DFT results

We ran PET-OMat-S (machine-learned potential) on Hf3TiGe2 [Fmm2] and found that its speed of sound (shear waves, polycrystal) is 2.862 km/s and its Θ_D (elastic) is 355.0 K.
When orthorhombic VCo₅ [Cmmm] is calculated with r2SCAN+rVV10 (remark: doubtful), the magnetization M is 1.07 μB per atom.
As measured, unstrained Au3Cu (Pm-3m) has a volume of 17.07 Å³/atom (diffraction). When L12 Au₃Cu (under biaxial strain of +2% in the (110) plane) is calculated with PET-MAD-S 1.6 (machine-learned potential), the cell volume per atom is 16.6 Å3/atom.
We ran DFT (PBEsol) on triclinic CdGa₂Se₃Te [P1] (remark: doubtful) and found that its orientationally averaged electronic relative permittivity ε_r,∞ is 8.517 and its orientationally averaged refractive index in the long-wavelength limit is 2.918.
We ran HSE06 hybrid DFT on rhombohedral Sr₂AuP [R3̄m] and found that its theoretical energy band gap is 1.02 eV.
When orthorhombic Li₂Ga [Cmcm] (under uniaxial strain of +1% in the [010] direction) is calculated with r2SCAN meta-GGA (remark: without LO-TO splitting), the ω_max(Γ) is 419 1/cm.
We ran HSE06 hybrid DFT on NbPt2 [Immm] (+3% uniaxial strain along [010], other dimensions held) and found that its theoretical energy band gap is 0.00 eV.
We ran DFT (PBEsol) on triclinic Sr₂In₂Si₂PN₅ [P1] and found that its cell volume per atom is 15.7 Å3/atom.
When orthorhombic Nb₂TiMo [Cmm2] is calculated with MS-PBEl, the cell volume per atom is 17.0 Å3/atom.
When Zn2SSe [P3m1] (+0.75% uniaxial strain along [0001]) is calculated with DFT (PBEsol), the cell volume per atom is 20.8 Å3/atom.
When K4IBrCl2F4 [Amm2] (-4.5% biaxial strain in the (001) plane) is calculated with ωB97X, the theoretical min. direct gap is 8.310 eV.
Experiment gives H2 (P63/mmc) a highest zone-centre phonon of 4150 cm⁻¹ (coherent Raman spectroscopy of the Q1(0) vibron). We ran PBEsol+D3 on cubic H [Pa3̄] (remark: without LO-TO splitting) and found that its ω_max(Γ) is 4087 1/cm.
When Cd3Sn [Pm-3m] is calculated with HISS (remark: doubtful), the DOS near E_F (about ±0.2 eV) is 0.405 states/eV per atom and the mean carrier speed at the Fermi energy is 11.68 10⁵ m/s.
We ran r2SCAN meta-GGA on tetragonal Fr₂NbSeI₅ [I4mm] (remark: doubtful) and found that its static k value is 8.1.
Experimentally, unstrained Sb (A7 (Sb-I), R-3m) has a highest zone-centre phonon of 149.8 cm⁻¹ (300 K, Raman spectroscopy). We ran DFT (PBEsol) on rhombohedral Sb (under biaxial strain of -0.5% in the (112̄0) plane) (remark: without LO-TO splitting) and found that its ω_max(Γ) is 139 1/cm.
When orthorhombic Mn₂FeRu [Pmm2] (under an applied pressure of 4 GPa) is calculated with PET-OMat-S (machine-learned potential) (remark: without LO-TO splitting), the ω_max(Γ) is 280 1/cm.
We ran r2SCAN meta-GGA on monoclinic ordered PbSi₀.₅Ge₁.₅ [Cm] (remark: without LO-TO splitting) and found that its ω_max(Γ) is 364 1/cm.
When tetragonal Hf₂NbAs [P4/mmm] is calculated with HSE06 hybrid DFT, the ΔE_f is -0.54 eV/atom.
We ran r2SCAN meta-GGA on hexagonal Mg₄IrCuSn₂ [P6̄m2] and found that its ΔE_f is -0.28 eV/atom.
When trigonal Ta₂TiSiC₄ [P3m1] is calculated with vdW-DF3-opt1, the theoretical energy band gap is 0.00 eV.
We ran PET-OMAD-S (machine-learned potential) on cubic Sc₆B₂InSn [Fm3̄m] and found that its cell volume per atom is 19.7 Å3/atom.
We ran HISS on orthorhombic GaBiO₄ [Cmmm] and found that its cell volume per atom is 11.3 Å3/atom.
We ran SevenNet-0 (machine-learned potential) on CdRh2In [Fm-3m] and found that its highest Γ-point phonon frequency of the simulation cell is 167.7 1/cm.
We ran HSE06 hybrid DFT on BeZn4SeTe4 [Imm2] (+0.75% biaxial strain in the (001) plane) and found that its theoretical min. direct gap is 2.346 eV.
We ran DFT-LDA on CoAl [P4/mmm] and found that its DOS near E_F (about ±0.2 eV) is 0.460 states/eV per atom, its mean carrier speed at the Fermi energy is 3.065 10⁵ m/s, its directionally averaged bare plasma frequency is 4.120 eV and its direction-averaged ρλ is 16.80 10⁻¹⁶ Ω m².
When AuCd-type NbPt is calculated with HSE06 hybrid DFT, the ΔE_f is -0.75 eV/atom.
When trigonal SnGe₂ [P3̄m1] (under biaxial strain of +0.5% in the (0001) plane) is calculated with GFN1-xTB (tight binding), the cell volume per atom is 27.2 Å3/atom.
When tetragonal Al₄NPAs₂ [P4̄2m] is calculated with DFT-LDA, the softest optical mode frequency at q = 0 (negative if unstable) is 106.8 1/cm.
We ran DFT (PBEsol) on monoclinic ordered Pb₂BeS₁.₅Se₁.₅ [C2/m] and found that its theoretical min. direct gap is 0.516 eV.
We ran r2SCAN+D3(BJ) on rhombohedral Pd₃SeS₅ [R3] and found that its DOS near E_F (about ±0.2 eV) is 0.290 states/eV per atom.
When trigonal VPtS₃Te [P3m1] is calculated with DFT (PBEsol), the DOS near E_F (about ±0.2 eV) is 0.425 states/eV per atom, the spin polarization near the Fermi level is 81.50 % and the maximum local spin moment is 1.476 Bohr magnetons.
We ran r2SCAN meta-GGA on trigonal CsTiO₆Cl [P312] (under biaxial strain of +2.4% in the (0001) plane) (remark: without LO-TO splitting) and found that its ω_max(Γ) is 735 1/cm.